Rb2MnCl4Br2 (space group I4/mmm) was studied in PET-OMat-S (machine-learned potential), where its average volume per atom equals 30.7 Å³ per atom.

Within PBEsol, InScSb2Te6 (space group Imm2) is found to have a wavenumber of the lowest-lying optical phonon at the Brillouin zone centre (negative if imaginary) of 12.49 cm⁻¹.

Pb2ZrSrO7 (space group C2) was studied in PBEsol, where its bulk modulus K equals 106 GPa.

Within SCAN+rVV10, Ag4SSe (space group P4mm) is found to have an average volume per atom of 22.6 Å³ per atom.

AgCd2InS4 (space group I-42m) (at 1.5 GPa) was studied in PBE0, where its average volume per atom equals 24.5 Å³ per atom.

Within rVV10, PdMo2Te3Se3 (space group R3) (remark: doubtful) is found to have a formation energy of -0.12 eV atom⁻¹.

AgZnInS3 (space group Cm) was studied in PET-OMat-S (machine-learned potential), where its average volume per atom equals 23.4 Å³ per atom.

Within PBEsol+D3, Ga3Tl2P3S3 (space group Pm) is found to have an electron effective mass m* of 0.10 mₑ.

Within HSE06, AlRbBr6 (space group P1) (remark: doubtful) is found to have an orientationally averaged effective hole mass (harmonic average) of 4.580 mₑ.

Within PBEsol, Zr4N3 (space group Cmmm) is found to have a formation energy of -1.71 eV atom⁻¹.

Within PET-OMat-S (machine-learned potential), Al3W8B (space group P422) is found to have a formation energy of 0.10 eV atom⁻¹.

SnGe2SiTe8 (space group P-4) was studied in PBE0, where its calculated direct gap E_g,dir equals 1.856 eV.

Zn4SO3 (space group P-43m) was studied in PET-OMAD-S (machine-learned potential), where its mixing energy relative to ZnS and ZnO in the F-43m structure equals 70.35 meV/atom.

GaMn (space group Cmcm) (sheared by +2.4% between the [100] and [010] axes) was studied in r2SCAN+rVV10, where its electronic density of states near the Fermi level (within about 0.2 eV) equals 0.534 states/eV per atom, its average Fermi velocity equals 5.181 10⁵ m/s, its DOS spin polarization near E_F equals -46.12 %, its highest spin magnetic moment among all atomic sites equals 3.513 Bohr magnetons, its elastic strain energy equals 0.956 meV/atom and its shear component of the stress tensor equals 0.873 GPa.

MoY2O6 (space group I-42m) was studied in HSE06, where its average volume per atom equals 14.1 Å³ per atom. When MoY2O6 (C2/c) is measured, the volume is 12.70 Å³/atom (diffraction).

Sc4PAsBi2 (space group P2/m) (P = 0.5 GPa) was studied in HSEsol+SOC, where its average volume per atom equals 22.1 Å³ per atom.

TiZnF6 (space group Fm-3m) was studied in MS-PBEl, where its calculated direct gap E_g,dir equals 4.717 eV.

Within PBEsol, CaLi2Na2P2 (space group R-3m) is found to have an average volume per atom of 19.2 Å³ per atom.

Ca2RuZn6 (space group P-3m1) was studied in PBEsol, where its formation energy equals -0.19 eV atom⁻¹.

InTl3Ba4P4 (space group Cm) was studied in PBEsol (remark: doubtful), where its direction-averaged optical dielectric constant equals 13.40 and its orientationally averaged refractive index in the long-wavelength limit equals 3.661.

Within HSE06, CdZn4STe4 (space group I-4) is found to have a formation energy of -0.65 eV atom⁻¹.

BiSBr (space group P21/m) (+0.8% (100) biaxial strain) was studied in HSE06+D3, where its longest S bond length in the first coordination shell equals 2.737 Å and its perpendicular strain ε_⊥ along the (100) normal equals -1.378 %.

AlGa3InN5 (space group R3m) was studied in HSE06, where its a-axis lattice constant equals 3.226 Å, its c-axis lattice parameter equals 39.80 Å, its mass density equals 5.847 g/cm3, its mean distance to the closest neighbouring atom equals 1.943 Å, its shortest center-to-vertex distance in the Ga coordination polyhedron equals 1.919 Å and its longest Ga bond length in the first coordination shell equals 1.972 Å.

Within HSEsol, Mo5Sc (space group C2/m) is found to have a calculated band gap of 0.00 eV.

Within r2SCAN, CuRbS (space group I4/mmm) (I-4m2 symmetry prior to optimization) is found to have an average volume per atom of 32.8 Å³ per atom.

Cu2GeS3 (space group Imm2) was studied in rSCAN, where its electronic density of states near the Fermi level (within about 0.2 eV) equals 0.061 states/eV per atom.

SnRhV (space group F-43m) was studied in r2SCAN (remark: without LO-TO splitting), where its highest optical phonon frequency at Γ equals 228 cm⁻¹.

Within HISS, LaSrSi2 (space group Cmcm) is found to have an average volume per atom of 26.9 Å³ per atom.

Zr2S3Se (space group C2/m) was studied in rVV10, where its wavenumber of the lowest-lying optical phonon at the Brillouin zone centre (negative if imaginary) equals 49.31 cm⁻¹.

Ca3BaSe4 (space group P4/mmm) was studied in LDA, where its calculated direct gap E_g,dir equals 1.589 eV.

Within r2SCAN+rVV10, C (space group R-3m) (sheared by +2.4% between the [1-100] and [0001] axes) is found to have a mean distance to the closest neighbouring atom of 1.418 Å, a shortest center-to-vertex distance in the C coordination polyhedron of 1.418 Å and a longest C bond length in the first coordination shell of 1.418 Å.

Within r2SCAN, NbCaB4 (space group P6/mmm) is found to have an ab-plane electron-phonon resistivity at 300 K of 16.60 μΩ-cm, a phonon contribution to the c-axis resistivity at 300 K of 38.72 μΩ-cm, a total EPC strength λ of 0.473 and a mean free path l_e of conduction electrons at 300 K of 7.230 nm.